Computed values

At the PET-OMat-S (machine-learned potential) level, hcp La (P63/mmc) (remark: without LO-TO splitting) shows a top zone-centre optical mode of 40 cm^-1.
According to bond-order (force field), zinc-blende CdTe (F-43m) has a volume per atom of 34.1 Å³ per atom. In experiments on it, the volume is 34.01 Å³/atom (diffraction).